{"compound": "MnNiP", "space_group": "P-62m, hexagonal", "system": "C_P (next to 6 Mn and 3 Ni), sublattice concentration 1/9", "method": "DFT (PBEsol)", "energy of substitution [eV]": 2.85}
{"compound": "Ni", "system": "thin (111)-oriented layer, with a thickness of about 14 Å", "method": "DFT-LDA", "a [angstrom]": 2.422, "average nearest-neighbor distance ⟨d_NN⟩ [angstrom]": 2.411, "vertical distance between the top and bottom atoms [angstrom]": 11.82}
{"compound": "Ti2HfCN2", "space_group": "I4/mmm, tetragonal", "method": "DFT (PBE)", "density of electronic states g(E) within roughly 0.2 eV on either side of the Fermi level [states/eV per atom]": 0.384, "G_H [GPa]": 184.2, "isotropic Young's modulus in the Voigt–Reuss–Hill (VRH) scheme [GPa]": 446.0, "elastic stiffness constant C11 [GPa]": 471.2, "elastic stiffness constant C12 [GPa]": 156.7, "elastic stiffness constant C13 [GPa]": 117.5}
{"compound": "sylvite (KCl)", "method": "HSE06@PBE", "theoretical band gap [eV]": 6.33, "experiment": "band gap = 8.7 eV (single crystal, direct)"}
{"compound": "WMoSe4", "space_group": "Pmma, orthorhombic", "system": "ultrathin sheet, 3-layer stack", "method": "PBE+D3(BJ)", "average nearest-neighbor distance ⟨d_NN⟩ [angstrom]": 2.530, "vertical distance between the top and bottom atoms [angstrom]": 16.15, "mean layer spacing [angstrom]": 6.392}
{"compound": "MoAlB MAB phase", "method": "DFT (r2SCAN)", "density of electronic states g(E) within roughly 0.2 eV on either side of the Fermi level [states/eV per atom]": 0.208}
{"compound": "NaCl-type RbBr", "method": "DFT (r2SCAN)", "cell volume per atom [Å³/atom]": 41.5, "experiment": "volume = 40.65 Å³/atom (diffraction)"}
{"compound": "W3MoSi8", "space_group": "Immm, orthorhombic", "system": "neutral v_Si (site 2 of 3), 36-atom simulation cell", "method": "TPSS", "density of electronic states g(E) within roughly 0.4 eV on either side of the Fermi level [states/eV per atom]": 0.296}